Calculated properties

Within DFT (PBEsol), B7N4P3 [R3m] is found to have a length of lattice vector a of 2.841 Å, a cell length c of 49.38 Å, a crystal density of 3.241 g/cc, a nearest-neighbor distance averaged over all atoms of 1.655 Å, a d_min(P–first shell) of 1.816 Å and a maximum first-shell P–neighbour separation r_max of 1.970 Å.
Within r2SCAN meta-GGA, ZnHg₂Pb₃Te₆ [P3m1] is found to have a formation energy from the elements of -0.28 eV atom⁻¹.
Within HSE06@PBE, Ga₂In₂SSe₃ [P3m1] (+1.2% biaxial strain in the (0001) plane) is found to have a calculated bandgap energy of 0.96 eV.
Within DFT (PBEsol), SrSn3 [Pm-3m] is found to have a mean atomic volume of 27.4 Å³ per atom.
Al2PAs [R3m] (-1.5% uniaxial strain along [11-20]) was studied in GFN1-xTB (tight binding), where its E(ε) − E(0) equals 1.429 meV atom⁻¹ and its applied uniaxial stress (σ > 0 for tension) equals -1.441 GPa.
Within EAM (force field), AgTa [Cmmm] is found to have a mean atomic volume of 18.1 Å³ per atom.
Al₆GaSb₇ [R3m] was studied in MACE-MPA-0+D3(BJ) (machine-learned potential), where its formation energy from the elements equals -0.09 eV atom⁻¹.
Cd₅SSe₄ [R3m] (+3% biaxial strain in the (001) plane) was studied in DFT (PBEsol), where its length of lattice vector a equals 4.397 Å, its cell length c equals 50.94 Å, its crystal density equals 5.316 g/cc, its nearest-neighbor distance averaged over all atoms equals 2.621 Å, its d_min(S–first shell) equals 2.536 Å and its maximum first-shell S–neighbour separation r_max equals 2.619 Å.
AlGaB₂N₄ [Pm] was studied in PBE0, where its calculated minimum direct band gap equals 6.163 eV.
Al₂Ga₃InP₆ [P4̄m2] was studied in PET-OMat-S (machine-learned potential), where its formation energy from the elements equals -0.45 eV atom⁻¹.
MnBaPSb [I4/mmm] was studied in DFT (PBEsol) (remark: doubtful), where its average DOS within approximately ±0.2 eV of the Fermi level equals 0.396 states/eV per atom.
Within PET-MAD-S 1.6 (machine-learned potential), HfNbC2 [P4/mmm] is found to have a Hill-averaged shear modulus G_H of 177.7 GPa, a VRH Young's modulus of 431.7 GPa, a single-crystal elastic constant C11 of 489.3 GPa, a single-crystal elastic constant C12 of 177.0 GPa, a single-crystal elastic constant C13 of 88.81 GPa and a single-crystal elastic constant C33 of 580.9 GPa.
Experiment gives ZrSe2 (P-3m1) a smallest direct gap of 1.61 eV. Within GW (G0W0 from PBE), ZrSe₂ [P2₁/c] is found to have a calculated minimum direct band gap of 1.335 eV.
MoGeSi [Cmcm] (+2.25% shear strain between [100] and [010]) was studied in PET-OMat-S (machine-learned potential), where its E(ε) − E(0) equals 3.159 meV atom⁻¹ and its shear stress component equals 3.157 GPa.
LiSbS₃ [R3c] was studied in DFT (PBEsol), where its mean atomic volume equals 19.8 Å³ per atom.
HfSSe [P3m1] was studied in optB88-vdW, where its single-crystal elastic constant C33 equals 42.16 GPa, its single-crystal elastic constant C44 equals 11.21 GPa and its polycrystalline Poisson's ratio ν (Hill average) equals 0.229.